TASK predicts that PdSnSe3 (space group C2/m) has a calculated maximum gap around the Fermi energy of 1.162 eV and a calculated gap between the highest occupied and lowest unoccupied levels of 1.162 eV.
LAK predicts that a neutral interstitial O atom (O_{i}) in NaRbTeBr6 (space group P312) (27 atoms per supercell) has a calculated maximum gap around the Fermi energy of 2.224 eV and a calculated gap between the highest occupied and lowest unoccupied levels of 2.224 eV.
DD-r2SCANH predicts that a substitutional Mn impurity at the Cd site (MnCd) in chalcopyrite cadmium silicon arsenide (1-in-8 replacement) has a calculated maximum gap around the Fermi energy of 1.503 eV, a calculated gap between the highest occupied and lowest unoccupied levels of 1.503 eV, a total spin moment m_s of the cell of 5 μB and a maximum spin magnetic moment on a single atom of 4.453 μB. Experiment gives undoped CdSiAs2 (I-42d) a band gap of 1.6 eV.
HSE12 predicts that Zn5CdS6 (space group Cm) has a calculated maximum gap around the Fermi energy of 3.457 eV and a calculated gap between the highest occupied and lowest unoccupied levels of 3.457 eV.
DFT (PBEsol) predicts that neutral antisite Li on the Ti sublattice (LiTi) (6-fold site) in Ti2FeLiO6 (space group R3) (40 atoms per supercell) (remark: not the ground state; doubtful: the moment doesn't fit the electron count, so bands are partly filled on this k-mesh) has a calculated maximum gap around the Fermi energy of 0.265 eV and a calculated gap between the highest occupied and lowest unoccupied levels of 0.000 eV.
WC gives B substituting for C (site 2 of 4) in NaC4N3 (space group P-1) (3.12% B) a calculated maximum gap around the Fermi energy of 3.314 eV and a calculated gap between the highest occupied and lowest unoccupied levels of 0.213 eV.
TM gives a neutral Nb vacancy in BiNbO4 (space group I41/a) (24-atom cell) a calculated maximum gap around the Fermi energy of 1.111 eV and a calculated gap between the highest occupied and lowest unoccupied levels of 0.000 eV. Experiment gives undoped BiNbO4 (phase not stated) a band gap of 2.6 eV.
HSE06 hybrid DFT predicts that a substitutional In impurity at the Zn site (InZn) in ordered Mg0.75Zn0.25O (space group C2/c) (1-in-4 replacement) has a calculated maximum gap around the Fermi energy of 4.167 eV and a calculated gap between the highest occupied and lowest unoccupied levels of 0.000 eV.